| Compound | Space group | Case | experiment | Method | Remark | Result |
|---|---|---|---|---|---|---|
| zircon-type LuVO₄ | - | Ir-on-vanadium substitution (Ir_V), on 1 of 6 sublattice sites | undoped LuVO4 (I41/amd): band gap 3.76 eV (optical absorption) | DD-RSH-CAM | doubtful | calculated largest spacing between adjacent energy levels near the Fermi level 3.618 eV |
| Cd5 Mg1 Se2 Te4 | P3m1, trigonal | Sb-on-Te substitution (Sb_Te) (site 3 of 4), on 1 of 12 sublattice sites | - | optB88-vdW | doubtful: the moment doesn't fit the electron count, so bands are partly filled on this k-mesh | calculated largest spacing between adjacent energy levels near the Fermi level 0.283 eV; calculated energy of the lowest unoccupied state relative to the highest occupied state 0.000 eV |